HSE06@PBE predicts that the (100) surface of theta-Al2O3 in C2/m (17.3 Å film) has a computed lowest direct band-gap energy E_dir of 6.336 eV. Measurements on bulk Al2O3 (α (sapphire), R-3c) find a band gap of 8.8 eV.
DFT-LDA gives the Ga2AlP3 (100) surface in Imm2 (11.7-Å-thick slab) a computed lowest direct band-gap energy E_dir of 1.446 eV.
HSE06@PBE predicts that a (110) thin film of LiAlF4 (~9 Å thick, outermost F replaced by Cl) has a computed lowest direct band-gap energy E_dir of 6.788 eV.
HSE06@PBE predicts that the K2NiF4-type Ba2ZrO4 (001) surface (6.7-Å-thick slab) has a computed lowest direct band-gap energy E_dir of 4.095 eV.
HSE06@PBE predicts that the Cs2O (11-20) surface in R-3m (4.2-Å-thick slab) has a computed lowest direct band-gap energy E_dir of 1.950 eV. As measured, bulk Cs2O (R-3m) has a smallest direct gap of 2.2 eV (powder, 4.2 K, optical absorption).
DFT-LDA predicts that a 2D slab of 2H ε-GaSe (3-layer slab) has a computed lowest direct band-gap energy E_dir of 1.109 eV. In experiments on bulk GaSe (ε, P-6m2), the smallest direct gap is 2.03 eV (single crystal, 300 K, from excitonic lineshape fit to absorption edge, E perpendicular to c, optical absorption).
HSE06@PBE gives the KO3Cl phase II (11-20) surface (14.3-Å-thick slab) a computed lowest direct band-gap energy E_dir of 6.931 eV. As measured, bulk KO3Cl (P21/m) has a band gap of 8.0 eV (reflection and photoemission yield spectra).
HSE06@PBE gives the MgBeO2 (11-20) surface in P3m1 (7.5-Å-thick slab) a computed lowest direct band-gap energy E_dir of 5.039 eV.
GGA-PBEsol gives the Ca2NCl (11-20) surface in R-3m (9.0-Å-thick slab) a computed lowest direct band-gap energy E_dir of 1.216 eV.
HSEsol gives a (001) film of InI (about 12 Å thick) a computed lowest direct band-gap energy E_dir of 1.954 eV.
GGA-PBE gives hawleyite (CdS) a computed lowest direct band-gap energy E_dir of 1.136 eV. Experiment gives CdS (F-43m) a band gap of 2.48 eV (cubic).
HSE06@PBE gives MgCd2SeTe2 in Cm a computed lowest direct band-gap energy E_dir of 1.766 eV.
PW91 predicts that a (11-20) thin film of ScInN2 (~7 Å thick, outermost Sc replaced by Y) has a computed lowest direct band-gap energy E_dir of 1.228 eV.
HSEsol gives LiCuS2 in Pnnm a computed lowest direct band-gap energy E_dir of 1.721 eV.
GGA-PBEsol gives the GaAlNAs (11-20) surface in R3m (5.4-Å-thick slab) a computed lowest direct band-gap energy E_dir of 0.610 eV.
HSE gives the (100) surface of Li2ScInO4 in I-4m2 (4.2 Å film) a computed lowest direct band-gap energy E_dir of 4.104 eV.
r²SCAN+D3(BJ) predicts that the BSb (110) surface in F-43m (3.7-Å-thick slab) has a computed lowest direct band-gap energy E_dir of 1.935 eV.
GLLB-SC predicts that BiSc2N3 in Immm has a computed lowest direct band-gap energy E_dir of 1.664 eV.
HSE06@PBE predicts that a sheet of In2BrI in Amm2 (3 layers) has a computed lowest direct band-gap energy E_dir of 1.922 eV.
GGA-PBE gives the (11-20) surface of Al2PAs in R3m (9.9 Å film) a computed lowest direct band-gap energy E_dir of 1.296 eV.
SCAN gives the (11-20) surface of Al2PSb in R3m (8.2 Å film) a computed lowest direct band-gap energy E_dir of 1.402 eV.
HSEsol predicts that a sheet of CaCdBr4 in C2/m (1 layer) has a computed lowest direct band-gap energy E_dir of 4.593 eV.
GGA-PBE predicts that the zinc blende SnGe (110) surface (slab thickness 11.0 Å, H-passivated) has a computed lowest direct band-gap energy E_dir of 0.291 eV.
r²SCAN+D3(BJ) predicts that Bi2Te3 in R-3m has a computed lowest direct band-gap energy E_dir of 0.446 eV. When it is measured, the smallest direct gap is 0.18 eV.